With r2SCAN meta-GGA, we obtain for Nb8 Zr1 [I4/mmm] a bulk modulus of 156 GPa.
Calculations on the (112) surface of HfTi5Te2 [P-4m2] with r2SCAN+rVV10 yield a work function Φ of 3.52 eV.
Calculations on Au1 Na2 Sb1 [Cmcm] (temperature: 600, bands: hse06, carriers: electrons, doping: 19) with perturbation theory (r2SCAN) yield an ion-clamped dielectric constant passed to AMSET of 13.9.
Calculations on Mg1 O8 Zn7 [P3m1] with r2SCAN meta-GGA yield a V/N of 11.8 Å^3/atom.
With the Boltzmann equation for a metal (r2SCAN, scaled by Ziman's formula, with PBEsol's spin-orbit correction), we obtain for C2 Te1 Zr3 [P6_3/mmc] (spin-orbit: if heavy) an electrical resistivity due to phonon scattering at 77 K in the Ziman approximation, using r2SCAN with any correction for spin-orbit interaction of 2.03 uOhm cm.
With r2SCAN meta-GGA, we obtain for Ba5 Ca1 P3 [P31m] a site magnetic moment (max.) of 0.03 Bohr magnetons, a magnetic polarization J of 0.00 T and an absolute value of the spin polarization at EF of 0.00 %.
Calculations on O6 Rh2 W1 [P-31m] (temperature: 300) with HSE06 hybrid DFT yield a κph at room temperature along the most thermally conductive direction, from the BTE at the HSE06 level of 34.91 W m-1 K-1, a direction-averaged LTC in the isotopically pure limit at room temperature (phonon BTE at the HSE06 level) of 33.03 W m-1 K-1, a 4-phonon scattering normalised by total scattering for heat-transporting modes at room temperature (phonon Boltzmann equation, HSE06 hybrid DFT) of 2.0 %, a MFP below which phonons contribute 50% of κ_lat at room temperature (HSE06, BTE) of 84.7 nm, a lattice thermal conductivity along the a axis at room temperature from the Boltzmann transport equation with HSE06 of 34.91 W m-1 K-1 and a lattice thermal conductivity along the b axis at room temperature from the Boltzmann transport equation with HSE06 of 34.91 W m-1 K-1.
Calculations on Be1 P2 Si1 [I-42d] (carriers: electrons) with PBEsol, with the gap widened to HSE06's yield an electronic dielectric constant with a scissor shift to the HSE06 band gap of 8.4 and a static dielectric constant ε0 with a scissor correction to the HSE06 gap of 9.6.
Calculations on zinc germanium nitride [P-4m2] with HSE06 hybrid DFT yield a computed minimum vertical gap between the valence and conduction bands of 2.50 eV and a computed band gap including spin-orbit coupling of 2.50 eV. In experiments on ZnGeN2 (Pna21), the band gap is 3.2 eV and the band gap is 3.4 eV (direct).
With r2SCAN+rVV10, we obtain for Cu1 Fe2 N5 P2 [Cmc2_1] a magnetic moment per atom of 0.00 μB per atom.
With r2SCAN meta-GGA, we obtain for a spinel LiTi2O4(310) slab a work function Φ of 3.34 eV.
With r2SCAN+rVV10, we obtain for a Ga2 Te5 Zn4(001) slab [I4_1/amd] a surface energy σ of 0.56 J/m².
With r2SCAN+rVV10, we obtain for Ca1 Sn4 Te5 [P4/mmm] a bulk modulus of 46 GPa.
Calculations on C3 Ti1 V2 [P-3m1] with GGA-PBEsol yield a ρ(300 K) of 36.2 uOhm cm.
With PBEsol, with HSE06's band energies, we obtain for cubic gallium arsenide (carriers: electrons) an electron mobility μe along the most favorable axis, from full electron–phonon matrix elements of 13000 cm²/Vs, an electron weighted mobility μw (mobility × DOS mass^(3/2)) of 210 cm²/Vs, a τm (electrons) of 520 fs, a thermopower magnitude at an electron density of 10¹⁸ cm⁻³ from the same model of 130 uV/K, an acoustic phonon contribution to electron resistivity (to the nearest 5%) of 15 % and an n-type density-of-states effective mass from HSE06 bands of 0.06 m₀.
Calculations on Rh3Ir5Sb8Se6S2 [P1] with r2SCAN meta-GGA yield a V/N of 19.8 Å^3/atom.
With r2SCAN meta-GGA, we obtain for As5 B3 Mo1 [P3m1] a calculated density of 6.03 g/cm^3 and a cohesive energy (E_coh) of 4.40 eV per atom.
With r2SCAN+rVV10, we obtain for HgWMoSe4 [P21/m] a formation enthalpy of -0.57 eV per atom.
With r2SCAN+rVV10, we obtain for F3 Pb1 Tl1 [Pnma] a formation enthalpy of -2.23 eV per atom.
With r2SCAN+rVV10, we obtain for In3GaS4 [R3m] a bulk modulus of 33 GPa.
With r2SCAN+rVV10, we obtain for Bi1 Mg1 Na3 Se1 [Cc] a bulk modulus of 28 GPa.
Calculations on mercury indium selenide [Fd-3m] with r2SCAN+rVV10 yield a V/N of 26.5 Å^3/atom. As measured, HgIn2Se4 (I-4) has a volume of 28.00 Å³/atom (diffraction).
With r2SCAN meta-GGA, we obtain for Nb1 O3 Ra1 [Pm-3m] a width of the transparency window above the lowest plasmon of 2.51 eV, a spectral bandwidth of optical hyperbolicity of 0.00 eV, a chroma of 76, a CIELAB lightness of 43, an a* value of 70 and a b* value of 30.
With HSE06 hybrid DFT, we obtain for As4 Ba2 Cd1 Mg3 [P-4m2] (carriers: both) a minimum direct CB1–CB2 splitting near the CBM (HSE06, up to 5 eV) of 0.03 eV, a hole mass mh along the lowest-mass direction with the HSE06 hybrid functional of 0.25 m₀, a largest eigenvalue of the HSE06 hole effective mass tensor of 2.19 m₀, an assured m*_DOS,h (HSE06) of 1.97 m₀, a valence band complexity factor Nv*K* from HSE06 of 5.9 and an assured hole Fermi surface complexity factor (HSE06) of 5.9.